- CaFCl in P6_3/mmc, hexagonal, (11-20) facet, slab thickness = 7.8 Å: PBE+D3(BJ) conduction band minimum below the vacuum level 1.8 eV
- ZrSnSSe3 in P3m1, trigonal, Br_{S}, sublattice concentration 1/4: LAK (remark: doubtful: it includes the strain energy of another functional's geometry) substitution energy E_sub 0.3 eV
- rubidium oxide in R-3m, rhombohedral, (11-20) facet, slab thickness = 10.7 Å: BLYP conduction band minimum below the vacuum level 1.7 eV
- RhCo2 in P-3m1, trigonal: RPBE calculated energy band gap 0.0 eV
- zirconium nitride bromide, P_{N} in a sheet, sublattice concentration 1/8: PBE calculated largest spacing between adjacent energy levels near the Fermi level 1.272 eV, calculated highest occupied to lowest unoccupied eigenvalue gap 1.272 eV
- Sn2PtSSe5 in Cm, monoclinic, As_{Se} (site 2 of 3), 10% As-doped: PBE+D3(BJ) cell parameter a 6.587 angstrom, lattice parameter b 11.46 angstrom, c-axis length 5.467 angstrom, average bond length at the dopant site (3 nearest neighbors) 2.646 angstrom, atomic volume change ΔΩ/Ω0 -3.590 %
- NiIrSi2 in Pmn21, (100) surface, 6.9 Å film: PBEsol surface formation energy 2.3 J/m2
- InN, (110) film, about 11 Å thick, with Al for the outermost In: MS2 calculated energy band gap 0.5 eV
- magnesium oxide, neutral F_{i}, periodic cell with 54 atoms: r2SCAN+rVV10 total spin moment ms of the cell 1 μB, maximum local spin moment 0.634 μB
- TaW2N3 in P-6m2, neutral Ta vacancy, 24-atom cell, from the pure elements: MACE-MPA-0 (machine-learned potential) defect formation energy 1.0 eV
- InGaAlAs3 in Pm: r²SCAN orientationally averaged effective hole mass (harmonic average) 0.149 m0, formation energy referenced to the Pm phases of In2AlAs3 and Ga2AlAs3 10.33 meV per atom
- 2H-molybdenum ditelluride, two-dimensional crystal, 3-layer: rev-vdW-DF2 conduction band minimum below the vacuum level 4.2 eV [experimental value: MoTe2 (P63/mmc): electron affinity = 4.14 eV (film, 5.6 nm, UPS valence edge combined with the Tauc gap)]